At the HSE06 hybrid DFT level, Cs2Cd2SSe2 in C2/m (on the lattice of Rb2Cd2SSe2) shows a calculated smallest direct gap of 2.487 eV.
At the WC level, Al3As2Sb in I-4m2, #119 shows a calculated smallest direct gap of 1.083 eV.
At the DD-r²SCANH level, orthorhombic cadmium stannate ((100) biaxial strain, ε = -2.4%) shows a calculated smallest direct gap of 3.005 eV.
At the MS2 level, Mg3ZnO4 in P4/nmm, #129 ((001) biaxial strain, ε = -1.5%) shows a calculated smallest direct gap of 3.905 eV.
According to M06-SX, NaInS2 in R3m, #160 (lattice parameters set to NaScS2 values) has a calculated smallest direct gap of 3.334 eV.
At the HISS level, Ti3Se2S4 in C2/m (at 2 GPa) (remark: doubtful) shows a calculated smallest direct gap of 1.212 eV.
Experimentally, unstrained TiZrO4 (alloy, Pbcn) has a band gap of 3.65 eV (diffuse reflectance at room temperature). At the DD-r²SCANH level, TiZrO4 in Pmc21, #26 (lattice parameters set to TiGeO4 values) shows a calculated smallest direct gap of 5.548 eV.
According to r²SCAN-L, Ga2SeS in R3m, #160 (under biaxial strain of +2% in the (0001) plane, other dimensions fixed) has a calculated smallest direct gap of 1.235 eV.
According to HSE06 hybrid DFT, Ba2Ag2SeTeF2 in P4mm, #99 has a calculated smallest direct gap of 2.205 eV.
According to HSE06 hybrid DFT, zirconium tetrafluoride in Fdd2, #43 has a calculated smallest direct gap of 8.495 eV.
According to r²SCAN+D3(BJ), GaAl5P5As in Cm, #8 ((001) biaxial strain, ε = -1%) has a calculated smallest direct gap of 2.030 eV.
According to r²SCAN0, B2NP in Pmn21, #31 (under uniaxial strain of -2.25% in the [010] direction) has a calculated smallest direct gap of 2.478 eV.
According to HSE06 hybrid DFT, potassium metagallate in P63/mmc, #194 (lattice parameters set to KScO2 values) has a calculated smallest direct gap of 3.934 eV.
According to r2SCAN meta-GGA, ZnCd2SeTe2 in P3m1, #156 has a calculated smallest direct gap of 0.530 eV.
According to B1WC, ScIn2AlN4 in Cmmm, #65 has a calculated smallest direct gap of 2.077 eV.
Measurements on unstrained CuInS2 (chalcopyrite, I-42d) find a band gap of 1.5 eV. At the DFT-LDA level, CuAu-ordered CuInS2 in P-4m2 (-0.5% biaxial strain in the (001) plane) shows a calculated smallest direct gap of 0.202 eV.
Experimentally, GaAlO3 (alloy, R-3c) has a band gap of 6.45 eV (film, XPS energy-loss onset). According to DD-RSH-CAM, GaAlO3 in R-3 has a calculated smallest direct gap of 7.969 eV.
As measured, unstrained In2S3 (β, I41/amd) has a smallest direct gap of 2.03 eV (300 K, optical). At the DD-r²SCANH level, In2S3 in R-3c (+1% biaxial strain in the (10-10) plane) shows a calculated smallest direct gap of 1.880 eV.
At the HSE06+D3(BJ) level, InAlGa2TeSe3 in Cm (-0.8% biaxial strain in the (100) plane) shows a calculated smallest direct gap of 1.606 eV, an energy relative to the unstrained cell of 1.101 meV/atom and a mean in-plane stress, positive in tension of -0.851 GPa.
According to HSE06 hybrid DFT, MgCd3S2Se2 in R3m, #160 ((0001) biaxial strain, ε = -2%) has a calculated smallest direct gap of 1.264 eV, an energy relative to the unstrained cell of 7.253 meV/atom and a mean in-plane stress, positive in tension of -2.834 GPa.
At the HSE06 hybrid DFT level, zirconium disulfide in R-3m, #166 (lattice parameters set to ZrSe2 values) shows a calculated smallest direct gap of 2.592 eV.
At the DFT-LDA level, BaSeBr in Immm, #71 (under uniaxial strain of -4.5% in the [010] direction, other dimensions fixed) shows a calculated smallest direct gap of 1.460 eV.
According to HSE06 hybrid DFT, MgY4Se7 in Cm, #8 (under uniaxial strain of +1% in the [010] direction) has a calculated smallest direct gap of 1.942 eV.
At the HSE06 hybrid DFT level, Ga2Al2N3P in Cmm2 shows a calculated smallest direct gap of 0.899 eV.